| formula | symmetry | system | method | remark | result | experiment |
|---|---|---|---|---|---|---|
| SnWO5 | I4mm, #107 | - | DFT (r2SCAN) | - | electron effective mass 1.38 m0 | - |
| ε-iron | - | - | rSCAN | doubtful | average DOS within approximately ±0.2 eV of the Fermi level 1.206 states/eV per atom; average v_F 3.728 10⁵ m/s | - |
| SnHf3Se8 | P-4, #81 | - | PET-MAD-S 1.6 (machine-learned potential) | without LO-TO splitting | top zone-centre optical mode 246 cm⁻¹ | - |
| IrCoAl2 | P4/mmm, #123 | -1% uniaxial strain along [110] | rSCAN | - | theoretical E_g 0.0 eV | - |
| ordered Al0.5Ga0.5As | Pm, #6 | - | PET-OMAD-S (machine-learned potential) | - | atomic volume 23 Å³/atom | - |
| IrPt2NiSi4 | Pm | +1.5% biaxial strain in the (100) plane | DFT-LDA | - | average DOS within approximately ±0.2 eV of the Fermi level 0.257 states/eV per atom; strain energy 6.677 meV/atom; average in-plane stress (tensile positive) 5.195 GPa | - |
| Mg3Cd | Pm-3m | - | DFT (PBEsol) | - | unit-cell edge length a 4.403 angstrom; mass density 3.605 g/cm^3; mean NN distance 3.114 angstrom; minimum first-shell coordination distance d_min of Mg 3.114 angstrom; maximum distance from Mg to its first-shell neighbors 3.114 angstrom | - |
| HfTaW4 | F-43m | on the lattice of HfZrW4 | DFT (PBE) | - | mean NN distance 2.855 angstrom; ⟨d_NN⟩ (Ta site, 16-fold coordination) 3.201 angstrom | - |
| nickel selenide (NiSe) | P42/mmc, #131 | -3% uniaxial strain along [001] | r2SCAN+SOC | - | theoretical E_g 0.0 eV | - |
| Rb3TaO8 | I-42m, #121 | +2.4% uniaxial strain along [100], other dimensions held | DFT-LDA | - | strain energy 2.043 meV/atom; uniaxial tensile stress (negative in compression) 2.183 GPa | - |
| PbBeS2 | P-6m2, #187 | - | rVV10 | - | heat of formation -0.6 eV atom⁻¹ | - |
| ordered Mg0.5Zn0.5Se | R-3m, #166 | - | PET-MAD-S 1.6 (machine-learned potential) | - | atomic volume 20 Å³/atom | - |
| Ge3SiO8 | Cmmm | +1.5% biaxial strain in the (001) plane | rigid-ion Morse (force field) | - | strain energy 5.850 meV/atom; average in-plane stress (tensile positive) 6.574 GPa | - |
| NiB | Cmcm | -1.5% uniaxial strain along [001] | DFT (PBEsol) | - | theoretical E_g 0.0 eV | unstrained NiB (Cmcm): band gap 0 eV (metallic, no gap) |
| MgZn6O7 | Imm2, #44 | +3% biaxial strain in the (001) plane, other dimensions held | MACE-MPA-0 (machine-learned potential) | - | strain energy 17.26 meV/atom; average in-plane stress (tensile positive) 6.920 GPa | - |
| potassium hexachlorotellurate (K2TeCl6) | Fm-3m, #225 | on the lattice of Tl2TeCl6 | MACE-MPA-0 (machine-learned potential) | - | longitudinal sound velocity v_l (polycrystalline) 2.474 km/s; S-wave velocity of the polycrystalline material 1.243 km/s; elastic-constant Debye temperature T_D 131.9 K | - |
| TiSTe | - | ultrathin sheet | DFT (r2SCAN) | - | unit-cell edge length a 3.611 angstrom; mean NN distance 2.536 angstrom; thickness between the outermost atoms 3.064 angstrom; minimum first-shell coordination distance d_min of S 2.404 angstrom; maximum distance from S to its first-shell neighbors 2.404 angstrom | - |
| InGa3O6 | Cm | - | SCAN | - | theoretical E_g 2.2 eV | (In0.25Ga0.75)2O3 (alloy): band gap 4.55 eV (film) |
| YSc3InN5 | R3m, #160 | - | DFT (PBEsol) | - | heat of formation -1.6 eV atom⁻¹ | - |
| B2NAs | P-4m2, #115 | -0.5% biaxial strain in the (110) plane | DFT (r2SCAN) | - | strain energy 0.799 meV/atom; average in-plane stress (tensile positive) -2.457 GPa | - |
| LiNa2CuS2 | P-6m2 | - | DFT (PBEsol) | doubtful | harmonic mean of the directional hole effective masses 0.271 m0 | - |
| SrBa2F6 | P-3m1, #164 | +1.12% shear strain between [0001] and [11-20] | rev-vdW-DF2 | doubtful: it includes the strain energy of another functional's geometry | strain energy 0.198 meV/atom | - |
| alpha-germanium telluride | R3m, #160 | - | DFT (PBE) | - | theoretical minimum direct band gap 0.717 eV | - |
| BiFeO3 | R3c | +1% biaxial strain in the (0001) plane | DFT (PBEsol) | not the ground state | strain perpendicular to the (0001) plane -0.888 % | - |
| CuInO2 | P4mm | - | DFT (PBE) | - | atomic volume 13 Å³/atom | CuInO2 (R-3m): volume 13.60 Å³/atom (diffraction) |
| GeSiO4 | C2 | - | PET-OMat-S (machine-learned potential) | - | atomic volume 16 Å³/atom | - |
| NbSiC2 | P3m1 | - | DFT (PBEsol) | - | heat of formation 0.1 eV atom⁻¹ | - |
| B20 cobalt monosilicide | P213, #198 | -0.5% biaxial strain in the (001) plane | DFT (PBE) | without LO-TO splitting | top zone-centre optical mode 429 cm⁻¹ | unstrained CoSi (P213): highest zone-centre phonon 420 cm⁻¹ (single crystal, infrared reflectivity) |
| ordered Sn0.25Ge0.75 | R3m, #160 | +0.5% biaxial strain in the (0001) plane | DFT (PBEsol) | - | unit-cell edge length a 4.191 angstrom; cell length c 20.44 angstrom; mass density 5.393 g/cm^3; mean NN distance 2.512 angstrom; minimum first-shell coordination distance d_min of Ge 2.456 angstrom; maximum distance from Ge to its first-shell neighbors 2.649 angstrom | - |
| orthorhombic cesium lead bromide | - | -2.4% biaxial strain in the (001) plane | DFT (PBEsol) | - | strain energy 4.204 meV/atom; average in-plane stress (tensile positive) -0.793 GPa | - |
| BAlNP | R3m | +1% biaxial strain in the (0001) plane | DFT (PBEsol) | - | minimum optical phonon frequency ω_min at the Γ point (imaginary modes negative) 194.4 cm⁻¹; average high-frequency dielectric constant 7.307 | - |
| MnFe2Ni3 | P2/m | - | SevenNet-l3i5 (machine-learned potential) | - | atomic volume 11 Å³/atom | - |